First-principles data

With r²SCAN, we obtain for orthorhombic Tl2BeSiTe4 in Fmm2, No. 42 a direction-averaged hole mass mh (harmonic mean) of 0.527 m₀.

Calculations on triclinic C10H14O4Pt in P-1, No. 2 with HSE06+D3 yield a lattice parameter a of 5.790 Å, a b of 6.889 Å, a lattice parameter c of 7.891 Å, a theoretical density of 2.409 g cm⁻³, an average nearest-neighbor distance of 1.171 Å and a shortest bond length from Pt to its first coordination sphere of 1.982 Å. Experiment gives it a = 5.724, b = 7.075, c = 7.942 Å (single crystal, 200 K, single-crystal X-ray diffraction, on the paper's own axes).

With r²SCAN, we obtain for hexagonal Al2GaLa2Ge in P-6m2, No. 187 a lattice parameter a of 4.316 Å, a lattice parameter c of 8.951 Å, a theoretical density of 5.452 g cm⁻³ and an average nearest-neighbor distance of 2.777 Å.

With r²SCAN, we obtain for trigonal CuNi2Co7 in P3m1, No. 156 (ε_[0001] = -2.4%, uniaxial) a lattice parameter a of 2.486 Å, a lattice parameter c of 19.80 Å, a theoretical density of 9.295 g cm⁻³, an average nearest-neighbor distance of 2.421 Å, a shortest bond length from Ni to its first coordination sphere of 2.437 Å and a largest Ni–ligand distance in the first coordination shell of 2.486 Å.